Computed values

- ordered SnTe<sub>0.5</sub>S<sub>1.5</sub> (C2): LDA (remark: doubtful) hole conductivity effective mass (directional harmonic mean) 1.001 m_e
- Ge4SSeTe2 (#6): LDA (remark: doubtful: the gap is so narrow that the bands may be inverted) hole conductivity effective mass (directional harmonic mean) 0.211 m_e
- TiSiO<sub>4</sub> (Cmmm): PBEsol hole conductivity effective mass (directional harmonic mean) 1.688 m_e
- Sc2BiYO6 (#187), superlattice period 2 + 2: PBE hole conductivity effective mass (directional harmonic mean) 1.750 m_e
- PbBrCl (Cmmm), periodic 1/1 multilayer: GLLB-SC hole conductivity effective mass (directional harmonic mean) 1.156 m_e
- In<sub>2</sub>MgZnSi<sub>2</sub>N<sub>6</sub> (P1), periodic 2/2 multilayer: r2SCAN+D4 (remark: doubtful) hole conductivity effective mass (directional harmonic mean) 0.954 m_e
- Sn<sub>2</sub>SiGeC<sub>4</sub> (P3m1), periodic 2/2 multilayer: PBE hole conductivity effective mass (directional harmonic mean) 0.413 m_e
- ordered Hf<sub>0.5</sub>Zr<sub>0.5</sub>Cl<sub>4</sub> (P2), periodic 1/1 multilayer: r2SCAN+D3(BJ) (remark: doubtful) hole conductivity effective mass (directional harmonic mean) 1.944 m_e
- BaSrZnMoO<sub>6</sub> (F-43m), periodic 1/1 multilayer: revPBE (remark: doubtful) hole conductivity effective mass (directional harmonic mean) 0.717 m_e
- LiTaO3 (R-3c): PBEsol hole conductivity effective mass (directional harmonic mean) 1.698 m_e
- HfZrGeSiO<sub>8</sub> (I-4), periodic 1/1 multilayer: r2SCAN (remark: doubtful) hole conductivity effective mass (directional harmonic mean) 1.530 m_e
- In<sub>2</sub>AlGaO<sub>6</sub> (R3), periodic 1/1 multilayer: r2SCAN+D3(BJ) (remark: doubtful) hole conductivity effective mass (directional harmonic mean) 1.686 m_e
- InGaPAs (Pmm2), periodic 3/3 multilayer: r2SCAN+rVV10 hole conductivity effective mass (directional harmonic mean) 0.149 m_e
- ordered Hf<sub>0.5</sub>Zr<sub>0.5</sub>O<sub>2</sub> (I-4m2), periodic 1/1 multilayer: PBEsol (remark: doubtful) hole conductivity effective mass (directional harmonic mean) 1.138 m_e
- matlockite-type BaFI: LDA (remark: doubtful) hole conductivity effective mass (directional harmonic mean) 0.846 m_e
- CsCl-type CsI (Pm-3m): LDA hole conductivity effective mass (directional harmonic mean) 0.855 m_e
- InGaSeS (P2<sub>1</sub>), periodic 2/2 multilayer: PBEsol hole conductivity effective mass (directional harmonic mean) 0.424 m_e
- Ba<sub>2</sub>AsPBr<sub>2</sub> (P1), periodic 1/1 multilayer: r2SCAN (remark: doubtful: the gap is so narrow that the bands may be inverted) hole conductivity effective mass (directional harmonic mean) 1.065 m_e
- CaMg<sub>2</sub>Bi<sub>2</sub> (P-3m1): WC hole conductivity effective mass (directional harmonic mean) 0.092 m_e; vs expt.: hole mass = 0.46 m_e (single crystal, density-of-states mass from room-temperature Seebeck and Hall data)
- ordered CsI<sub>0.5</sub>Br<sub>0.5</sub> (P4/mmm), periodic 1/1 multilayer: LDA hole conductivity effective mass (directional harmonic mean) 0.738 m_e
- GaAlAsP (Pmm2), 3 + 3 superlattice: GLLB-SC hole conductivity effective mass (directional harmonic mean) 0.273 m_e
- MoWSSe<sub>3</sub> (P3m1), periodic 1/1 multilayer: PBE+D3(BJ) hole conductivity effective mass (directional harmonic mean) 0.834 m_e
- SbAsSSeI2 (Pm), 1 + 1 superlattice: optB88-vdW hole conductivity effective mass (directional harmonic mean) 1.018 m_e
- chalcopyrite AgAlTe<sub>2</sub>: r2SCAN hole conductivity effective mass (directional harmonic mean) 0.312 m_e